Calculated properties

Task: estimate the GGA-PBE result for Sc2Pd in #189.
Answer: mean atomic volume 21 Å3/atom

Q: What does r²SCAN+rVV10 give for FeGaGe in #129?
A: The density ρ is 7.40 g/cc, the energy relative to the most stable decomposition products is 56 meV/atom, the atomization energy per atom is 4.03 eV/atom and the DOS at EF is 0.32 per eV per atom.

Task: estimate the PBEsol, harmonic result for CsZn4P3 in P4/mmm (element: Cs).
Answer: 1D u_rms (Cs, 298 K, PBEsol) 0.141 Å

Q: What does HSE06 hybrid DFT give for potassium cuprate(III) in #63?
A: The calculated minimum direct energy gap is 3.36 eV.

Task: estimate the r²SCAN+U result for TlCr2F7 in #74.
Answer: largest atomic magnetic moment 2.42 μB, net magnetization 0.00 T and energy gain of the FM state over the most stable alternative spin configuration -9 meV per magnetic atom

Task: estimate the HSE06 hybrid DFT result for SrZr(BO3)2 in #148.
Answer: bulk modulus calculated with the HSE06 hybrid functional 107 GPa, HSE06 shear modulus G 49 GPa and HSE06 Young's modulus 127 GPa

Q: What does r2SCAN meta-GGA give for ZnCo4O8 in F-43m?
A: The ΔEf is -1.3 eV/atom.

Task: estimate the r²SCAN+rVV10 result for CsSbSe2 in #15 (remark: the crystal is unstable).
Answer: reaction energy ΔE_rxn for decomposition releasing Se(s) 0.54 eV per Se atom

Q: What does vdW-DF-cx give for SrCa4Se5 in #139?
A: The magnetic moment per atom is 0.0 μ_B/atom.

Q: What does r2SCAN meta-GGA give for EuAl(BO3)2 in #148?
A: The ΔEf is -3.0 eV/atom.

Q: What does r²SCAN+U give for NaUWO6 in #4?
A: The ΔEf is -2.7 eV/atom.

Q: What does GGA-PBE give for Cs2Mn3Se4 in Ibam?
A: The mean atomic volume is 29 Å3/atom.

Q: What does r²SCAN+U give for Co2(PO4)F in I41/amd?
A: The largest atomic magnetic moment is 2.63 μB, the net magnetization is 0.00 T and the energy gain of the FM state over the most stable alternative spin configuration is -13 meV per magnetic atom.

Task: estimate the r2SCAN meta-GGA result for Li3FeVO5 in #8.
Answer: largest atomic magnetic moment 3.78 μB, net magnetization 0.00 T and energy gain of the FM state over the most stable alternative spin configuration -89.7 meV per magnetic atom

In experiments on IrGa (Pm-3m), the formation enthalpy is -86.6 kJ/mol (298 K, direct synthesis calorimetry).
Task: estimate the GGA-PBE result for IrGa in #198.
Answer: ΔEf -0.4 eV/atom

Q: What does r²SCAN0 give for Rb2NaTlF6 in #225?
A: The calculated VBM–CBM gap is 7.0 eV.

Task: estimate the r²SCAN with spin-orbit coupling result for cubic cesium potassium antimonide.
Answer: valley splitting at the valence band maximum (r2SCAN) 0.000 meV

Q: What does r2SCAN meta-GGA give for KMo4S8 in #187?
A: The magnetic moment per atom is 0.0 μ_B/atom.

Q: What does r²SCAN+U give for Li4Ni3Fe4O11 in #1?
A: The ΔEf is -1.7 eV/atom.

Q: What does r2SCAN meta-GGA give for RhIr2B3 in #194?
A: The mean atomic volume is 10 Å3/atom.

Q: What does r2SCAN meta-GGA give for MgPt4Zn3 in #123?
A: The magnetic moment per atom is 0.0 μ_B/atom.

Q: What does r2SCAN meta-GGA give for ScTaVB6 in #183?
A: The ΔEf is -0.8 eV/atom.

Task: estimate the r²SCAN+rVV10 result for Rb2Hg3Te4 in #132.
Answer: mean atomic volume 36 Å3/atom

Task: estimate the r²SCAN+U result for HgVF6 in P-1.
Answer: largest atomic magnetic moment 0.77 μB, net magnetization 0.00 T and energy gain of the FM state over the most stable alternative spin configuration 0.0 meV per magnetic atom